DFT results

crystal & symmetry & case & method & remark & result & experiment \\
\hline
Ga$_2$PbO$_4$ & Cc & - & DFT-LDA & doubtful & average electron effective mass 1.09 m₀ & - \\
ZnHgS$_2$ & Cm & -1.5% strain applied along the [010] axis & DFT (PBEsol) & - & volume 22.1 A^3/atom & - \\
SnFe$_4$Nb$_5$Hf$_4$ & I4/mcm & - & DFT (PBE) & - & volume 17.4 A^3/atom & - \\
InGaPBi & R3m & - & PET-OMat-S (machine-learned potential) & - & compression modulus 44 GPa & - \\
magnesium monoxide & Fm$\bar{3}$m & (001) biaxial strain, ε = +0.8% & DFT-LDA & - & average electron effective mass 0.35 m₀ & - \\
PbGeO$_2$ & Cmc2$_1$ & at the lattice parameters of SnGeO$_2$ & HSE06@PBE & - & calculated electronic band gap 2.28 eV & - \\
tungsten diarsenide & C2/m & -1.5% strain applied along the [100] axis & DFT (PBE) & - & lattice parameter along the a axis 9.034 Å; lattice parameter b 3.365 Å; c-axis lattice parameter 7.755 Å; crystal density 10.74 g/cm^3; mean nearest-neighbour distance 2.553 Å; shortest As–X distance (X in the first shell) 2.441 Å & WAs2 (C2/m): a = 9.085, b = 3.318, c = 7.69 Å (powder, X-ray diffraction, on the paper's own axes) \\
SnGeSe2 & Pm & - & PET-OMat-S (machine-learned potential) & without LO-TO splitting & highest optical phonon frequency at Γ 158 cm^-1 & - \\
Ge$_3$Si$_3$N$_8$ & R$\bar{3}$m & - & DFT (PBE) & - & volume 9.3 A^3/atom & - \\
GaInO$_3$ & R3c & - & DFT (PBE) & - & E$_{form}$ -1.64 eV per atom & - \\
RuMnSe4 & Cmmm & - & DFT (PBEsol) & - & magnetic moment per atom 0.47 μ_B/atom & - \\
AlBNP & P-6m2 & +0.75% biaxial strain in the (0001) plane & PBE+D3(BJ) & - & strain perpendicular to the (0001) plane -0.223 % & - \\